Calculated properties

[rSCAN] trigonal CaMn2As2 (No. 164), +2% equibiaxial strain in (0001), other strain components zero: magnetic moment per atom = 0.00 μB per atom
[r2SCAN0] orthorhombic MnO (No. 26): largest on-site spin moment = 4.463 Bohr magnetons [experiment: MnO (Fm-3m): ordered moment = 4.79 μB (for Mn)]
[PET-MAD-S 1.6 (machine-learned potential)] trigonal Ga2AlP2As (No. 156): modulus of rigidity (Hill average) = 45.30 GPa, Young's modulus E in the Hill approximation = 112.8 GPa, single-crystal elastic constant C11 = 142.4 GPa, single-crystal elastic constant C12 = 43.52 GPa, single-crystal elastic constant C13 = 34.69 GPa, single-crystal elastic constant C33 = 152.9 GPa
[MACE-MPA-0 (machine-learned potential)] A15 Nb3Pt: cell volume per atom = 17.5 Å^3/atom [experiment: volume = 16.96 Å³/atom (diffraction)]
[DFT (r2SCAN)] tetragonal PtPd3CuAl3 (No. 99), -2.4% biaxial strain parallel to (100): c lattice constant = 11.91 Å, theoretical density = 9.815 g/cm^3, avg. NN distance rNN = 2.603 Å, shortest center-to-vertex distance in the Pt coordination polyhedron = 2.573 Å, maximum first-shell Pt–neighbour separation r_max = 3.168 Å, (100) out-of-plane strain = 4.699 %
[DFT (PBE)] fcc Ni: magnetic moment per atom = 0.65 μB per atom [experiment: saturation moment per atom = 0.6 μB (bulk)]
[rev-vdW-DF2] rhombohedral C (No. 166), +1.6% equibiaxial strain in (0001), other strain components zero: lowest zone-center optical phonon frequency (negative if imaginary) = 16.04 1/cm
[GW (G0W0 from PBEsol)] SnGe3O8 (P2): theoretical bandgap = 3.39 eV
[DFT (PBE)] trigonal PbCdSSe (No. 156), -0.5% strain applied along the [11-20] axis: hole conductivity effective mass (directional harmonic mean) = 0.518 m_e, energy relative to the unstrained structure = 0.116 meV atom⁻¹, σ_uniaxial (tensile > 0) = -0.246 GPa
[DFT (PBEsol)] orthorhombic Ta3Nb3Ga2 (No. 25), cell parameters taken from Ta3Nb3Pb2: theoretical bandgap = 0.00 eV
[DFT (r2SCAN)] NiPt5GeSi5 (Pm): mean density of states in a window of roughly ±0.4 eV centred on EF = 0.202 states/eV per atom
[PBE+U] cubic Gd4IrGa12 (No. 229): largest on-site spin moment = 6.930 Bohr magnetons
[SevenNet-0 (machine-learned potential)] Co2SiGe (Pmc21): cell volume per atom = 12.5 Å^3/atom
[DFT (r2SCAN)] tetragonal HfZrO4 (No. 115), +2.4% biaxial strain parallel to (001): cell volume per atom = 11.6 Å^3/atom
[PET-OMAD-S (machine-learned potential)] WMoS4, sheet, +2.25% biaxial strain in its plane: energy relative to the unstrained structure = 15.20 meV atom⁻¹, mean normal membrane stress (tension positive) = 3.620 N/m
[PET-OMAD-S (machine-learned potential)] PdCoO2 delafossite, +1.2% strain applied along the [11-20] axis: energy relative to the unstrained structure = 1.160 meV atom⁻¹, σ_uniaxial (tensile > 0) = 3.061 GPa
[PET-OMat-S (machine-learned potential)] orthorhombic Hf4Ta3 (No. 44), 6 GPa: cell volume per atom = 19.7 Å^3/atom
[AM05] rhombohedral ZnCdGaAl3O8 (No. 160): electron effective mass m* = 0.30 m_e
[DFT (r2SCAN)] orthorhombic Sr2Ca2As2O (No. 35), -2% biaxial strain parallel to (100): unit-cell edge length a = 6.718 Å, unit-cell edge length b = 15.59 Å, c lattice constant = 6.548 Å, theoretical density = 4.080 g/cm^3, avg. NN distance rNN = 2.614 Å, shortest center-to-vertex distance in the Sr coordination polyhedron = 2.411 Å
[DFT (r2SCAN)] CrGaS2I2, sheet (remark: doubtful): IP = 5.97 eV
[DFT (r2SCAN)] Ge2Si (P3m1), -2% uniaxial strain along [11-20]: unit-cell edge length a = 3.929 Å, c lattice constant = 19.55 Å, theoretical density = 4.463 g/cm^3, avg. NN distance rNN = 2.396 Å, shortest center-to-vertex distance in the Si coordination polyhedron = 2.371 Å, maximum first-shell Si–neighbour separation r_max = 2.415 Å
[DFT (PBE)] hexagonal TaSiC2 (No. 186): theoretical density = 7.764 g/cm^3, avg. NN distance rNN = 1.970 Å, unit-cell edge length a = 3.225 Å, c lattice constant = 11.07 Å, ⟨dNN⟩ (Ta site, 4-fold coordination) = 2.088 Å
[DFT (PBEsol)] YNbO4 (P-4m2), at 4 GPa: cell volume per atom = 11.0 Å^3/atom [experiment: YNbO4 (C2/c) at ambient pressure: volume = 12.22 Å³/atom (diffraction)]
[PET-MAD-S 1.6 (machine-learned potential)] rhombohedral TiWCN (No. 160): modulus of rigidity (Hill average) = 137.3 GPa, Young's modulus E in the Hill approximation = 350.6 GPa, single-crystal elastic constant C11 = 421.4 GPa, single-crystal elastic constant C12 = 155.8 GPa, single-crystal elastic constant C13 = 193.7 GPa, single-crystal elastic constant C33 = 435.8 GPa
[r2SCAN+SOC] tetragonal Th3Pb2 (No. 127): mean density of states in a window of roughly ±0.2 eV centred on EF = 0.896 states/eV per atom
[hybrid DFT (HSE06)] orthorhombic CaTiO3: theoretical direct band gap = 3.890 eV [experiment: smallest direct gap = 3.5 eV (orthorhombic perovskite, Gamma-Gamma, approximate)]
[DFT (LDA)] trigonal ZnCdHg2S2Te2 (No. 156), -1% biaxial strain parallel to (0001): theoretical bandgap = 0.00 eV
[GFN1-xTB (tight binding)] cubic W4GaS8 (No. 216), +1.5% biaxial strain parallel to (001): cell volume per atom = 18.1 Å^3/atom
[GFN1-xTB (tight binding)] ZB InP, +0.5% biaxial strain parallel to (001) (remark: without LO-TO splitting): highest-frequency Γ mode without LO–TO splitting = 331 1/cm [experiment: InP (F-43m): highest zone-centre phonon = 304 cm⁻¹ (at room temperature, by Raman scattering, on a single crystal)]
[DFT (PBEsol)] tetragonal Mn6RuPtN2 (No. 123), -1.5% biaxial strain parallel to (001) (remark: doubtful): mean density of states in a window of roughly ±0.2 eV centred on EF = 1.138 states/eV per atom, spin polarization near the Fermi level = -21.67 %, largest on-site spin moment = 2.749 Bohr magnetons, energy relative to the unstrained structure = 2.419 meV atom⁻¹, mean biaxial stress (tension positive) = 1.167 GPa
[DFT (PBEsol)] WMoO6 (P4cc), +1% biaxial strain in the (110) plane: cell volume per atom = 13.8 Å^3/atom
[RPBE] inverse trirutile Cr2WO6 (P42/mnm), spins ferromagnetic: mean density of states in a window of roughly ±0.4 eV centred on EF = 0.168 states/eV per atom, spin polarization near the Fermi level = 69.87 %, largest on-site spin moment = 2.666 Bohr magnetons [experiment: Cr2WO6 (tetragonal, P42/mnm): ordered moment = 2.1 μB (for Cr, neutron diffraction)]